compound	symmetry	system	experiment	method	remark	result
ZnTe	F-43m	-1% biaxial strain in the (001) plane	-	PET-OMat-S (machine-learned potential)	-	energy difference ΔE with respect to the unstrained lattice 0.981 meV atom⁻¹; average in-plane stress (tensile positive) -0.538 GPa
willemite-II Si3N4	I-43d	-1.2% biaxial strain in the (111) plane	-	DFT (PBEsol)	doubtful	hole eff. mass (directional harmonic avg.) 1.287 m_0
TiB12C2	R-3m	-	-	DFT (PBEsol)	-	volume per atom 8 A^3/atom
ordered Sc0.8Ga0.2N	#166	same cell size and shape as Sc4InN5	-	DFT (PBE)	-	average nearest-neighbour interatomic distance 2.273 angstrom; mean Ga-site bond distance (CN = 6) 2.235 angstrom
LaCeB8C4	#139	-	-	DFT-LDA	-	D_calc 5.464 g/cm³; average nearest-neighbour interatomic distance 1.744 angstrom; lattice parameter a 5.835 angstrom; unit-cell parameter c 7.383 angstrom; mean Ce-site bond distance (CN = 24) 2.924 angstrom
Cs4SnTeS3	Imm2	Cm order with 33% unlike pairs	-	MACE-MPA-0 (machine-learned potential)	doubtful: it relaxed to a cell whose proportions differ from the given one's by over 8%	formation enthalpy -0.9 eV per atom
HgTe	F-43m	on the lattice of CdTe	unstrained HgTe (F-43m): shear modulus = 14.7 GPa, Young's modulus = 39.4 GPa (290 K, Hill average from single-crystal stiffnesses), C11 = 53.86 GPa (single crystal, 290 K, ultrasonic), C44 = 21.2 GPa (300 K), Poisson's ratio = 0.344 (isotropic average of measured elastic constants); unstrained HgTe (zincblende, F-43m): C12 = 38.1 GPa (290 K)	DFT (PBEsol)	doubtful	shear modulus (VRH average) 13.24 GPa; aggregate Young's modulus Y (VRH) 36.28 GPa; elastic stiffness c11 56.21 GPa; elastic stiffness c12 41.78 GPa; elastic stiffness c44 19.86 GPa; Voigt-Reuss-Hill Poisson ratio ν_VRH 0.370
ThB6	#221	(001)-plane biaxial strain: -1.6%	-	r2SCAN+SOC	-	density of electronic states g(E) within roughly 0.2 eV on either side of the Fermi level 0.200 states/eV per atom; energy difference ΔE with respect to the unstrained lattice 9.260 meV atom⁻¹; average in-plane stress (tensile positive) -9.704 GPa
Ga5AlP3As3	#25	uniaxial [001] strain of +1%	-	PET-OMat-S (machine-learned potential)	-	energy difference ΔE with respect to the unstrained lattice 0.561 meV atom⁻¹; uniaxial stress σ (positive in tension) 0.810 GPa
ZrNbN2	P4/mmm	-	-	r2SCAN meta-GGA	-	volume per atom 11 A^3/atom
Al2SeS	-	sheet	-	DFT-LDA	-	CBM depth below vacuum 4.1 eV
cubic SrTiO3	-	uniaxial [001] strain of +0.5%	unstrained SrTiO3 (Pm-3m): band gap = 3.2 eV (bulk)	r2SCAN0	-	computed E_gap 4.3 eV
ordered Ga0.75Al0.25As	#6	(001)-plane biaxial strain: +1%	-	PET-OMAD-S (machine-learned potential)	-	energy difference ΔE with respect to the unstrained lattice 2.151 meV atom⁻¹; average in-plane stress (tensile positive) 1.484 GPa
Mg4ZnO5	R-3m	-1.5% biaxial strain in the (10-10) plane	-	DFT (PBE)	-	volume per atom 10 A^3/atom
Cd2PI	#160	(0001)-plane biaxial strain: -0.75%	-	PET-OMat-S+D3(BJ) (machine-learned potential)	-	lowest zone-center optical phonon frequency (negative if imaginary) 32.94 cm-1
tetragonal HfO2	-	-	-	CHGNet 0.3.0 (machine-learned potential)	-	lowest zone-center optical phonon frequency (negative if imaginary) -42.59 cm-1
Zr3N4	I-43d	-	Zr3N4 (cubic (c-Zr3N4), I-43d): band gap = 1.6 eV	HSE06@PBE	-	computed E_gap 2.7 eV
NaMnAsO4	#62	+1.2% shear deformation between [010] and [100]	-	DFT (PBE)	not the ground state	average nearest-neighbour interatomic distance 1.866 angstrom; distance from arsenic to the closest atom in its first coordination shell 1.703 angstrom; distance from As to its farthest first-shell neighbor 1.734 angstrom
ordered In0.75Ga0.25Se	#121	-	-	PET-OMat-S (machine-learned potential)	-	volume per atom 28 A^3/atom
PbHgSe2	#156	-	-	PET-OMat-S+D3(BJ) (machine-learned potential)	-	formation enthalpy -0.1 eV per atom
BiSbSe2Te	-	sheet, +1% uniaxial strain along a shortest lattice vector	-	PBE+D3(BJ)	-	energy difference ΔE with respect to the unstrained lattice 0.467 meV atom⁻¹; uniaxial membrane stress (negative in compression) 0.565 N/m
Rb3Ge3Br2ClI6	#8	(001)-plane biaxial strain: -0.75%	-	DFT (PBEsol)	-	volume per atom 37 A^3/atom
wurtzite LiCl	-	-	LiCl (Fm-3m): band gap = 9.5 eV (approximate, exciton absorption not clearly separated, optical absorption)	DFT-LDA	-	computed E_gap 5.6 eV
ThOs2B2	#70	-	-	SevenNet-l3i5 (machine-learned potential)	-	lowest zone-center optical phonon frequency (negative if imaginary) 52.96 cm-1